DFT results

[AM05] NiSn₂ (Pnnm, No. 58): cell volume per atom = 20.4 Å3/atom
[DFT (PBEsol)] MgCd₅S₆ (Cm, No. 8), ε_biax = -3.6% in the (010) plane: cell volume per atom = 23.5 Å3/atom
[DFT (PBEsol)] HfNb₃P₂ (I4mm, No. 107): cell volume per atom = 16.1 Å3/atom
[CAM-B3LYP] Sr₃Ag₂Mg₂P₄ (P3̄m1, No. 164), ε_biax = -1% in the (101̄0) plane: cell volume per atom = 23.2 Å3/atom
[PET-MAD-S 1.6+D3(BJ) (machine-learned potential)] orthorhombic SiSe₂ (Ibam, No. 72): cell volume per atom = 28.1 Å3/atom [lab value: volume = 28.28 Å³/atom (diffraction)]
[PET-MAD-S 1.6 (machine-learned potential)] Y₆Cd₂AlIn₃ (I4mm, No. 107): cell volume per atom = 25.8 Å3/atom
[revTPSS] PbAl₂S₄ (I422, No. 97): cell volume per atom = 22.8 Å3/atom
[PET-OMAD-S (machine-learned potential)] ordered Mg₀.₇₅Zn₀.₂₅O (R3̄m, No. 166): cell volume per atom = 9.5 Å3/atom
[r2SCAN meta-GGA] Zn4S3Se (P-4m2), at 8 GPa: cell volume per atom = 18.6 Å3/atom
[MACE-MPA-0 (machine-learned potential)] Sr₂ZnIn₃ (Cm, No. 8): cell volume per atom = 28.6 Å3/atom
[r2SCAN meta-GGA] K₂Tl₃InI₆ (C2, No. 5): cell volume per atom = 44.0 Å3/atom
[r2SCAN meta-GGA] RhAgCu4 (F-43m): cell volume per atom = 12.8 Å3/atom
[vdW-DF-cx] NbRu2Ti (Fm-3m): cell volume per atom = 15.0 Å3/atom
[vdW-DF] NaAuF₂ (P6₃/mmc, No. 194): cell volume per atom = 14.8 Å3/atom
[HSE06 hybrid DFT] HgMg₃STe₃ (P3m1, No. 156): cell volume per atom = 31.2 Å3/atom
[MACE-MPA-0 (machine-learned potential)] Li2BaCaAs2 (P-3m1): cell volume per atom = 23.7 Å3/atom
[rVV10] In₃Te₄ (R3̄m, No. 166): cell volume per atom = 32.4 Å3/atom
[HSE06 hybrid DFT] Ni2Co3Pd (P-6m2), -1% biaxial strain in the (11-20) plane (remark: doubtful: the run may have ended in a false, metastable or unconverged electronic or spin state): cell volume per atom = 12.5 Å3/atom
[AM05] tetragonal Pt₂Si: cell volume per atom = 15.2 Å3/atom [lab value: volume = 15.49 Å³/atom (diffraction)]
[DFT (PBEsol)] Sr₂AuAl₇ (P4̄m2, No. 115): cell volume per atom = 21.2 Å3/atom
[MS-B86bl] CaAg5 (P6/mmm): cell volume per atom = 20.9 Å3/atom
[DFT (PBEsol)] CaTlSbBr₂Cl₄ (C2, No. 5): cell volume per atom = 33.0 Å3/atom
[HSE06 hybrid DFT] Mg₃Cu₂Sn (P4/mmm, No. 123): cell volume per atom = 18.5 Å3/atom
[DFT (PBEsol)] SrTe (P6₃/mmc, No. 194), at 1.5 gigapascals: cell volume per atom = 35.2 Å3/atom